{"compound": "BaPbS2", "space_group": "#166", "method": "SevenNet-0 (machine-learned potential)", "volume [Å³ per atom]": 30.3}
{"compound": "Al2AsSb", "space_group": "Cm", "method": "PET-OMat-S (machine-learned potential)", "volume [Å³ per atom]": 26.8}
{"compound": "Sn2Ge3Se2S3", "space_group": "#8", "method": "DFT-PBEsol", "volume [Å³ per atom]": 22.6}
{"compound": "In4AlP2As3", "space_group": "#160", "method": "PET-OMat-S (machine-learned potential)", "volume [Å³ per atom]": 27.1}
{"compound": "SnCdSeTe", "space_group": "R3m", "method": "DFT-PBEsol", "volume [Å³ per atom]": 26.6}
{"compound": "AgPt3Au2", "space_group": "C2", "method": "DFT-r2SCAN", "volume [Å³ per atom]": 16.3}
{"compound": "Fe2VN3", "space_group": "#156", "method": "MACE-MPA-0 (machine-learned potential)", "volume [Å³ per atom]": 9.9}
{"compound": "ReRu", "space_group": "P-3m1", "method": "PET-OMat-S (machine-learned potential)", "volume [Å³ per atom]": 14.4}
{"compound": "tetragonal SrZrO3", "space_group": "#140", "observed": "SrZrO3 (Pnma): volume 13.79 Å³/atom (diffraction)", "method": "DFT-PBEsol", "volume [Å³ per atom]": 13.7}
{"compound": "Sn2Si6GeC7", "space_group": "#44", "method": "MACE-MPA-0 (machine-learned potential)", "volume [Å³ per atom]": 13.2}
{"compound": "MgTiO3", "space_group": "#99", "observed": "MgTiO3 (R-3): volume 10.26 Å³/atom (diffraction)", "method": "DFT-PBEsol", "volume [Å³ per atom]": 12.2}
{"compound": "Sc2AlN3", "space_group": "C2/m", "method": "PET-OMat-S (machine-learned potential)", "volume [Å³ per atom]": 10.6}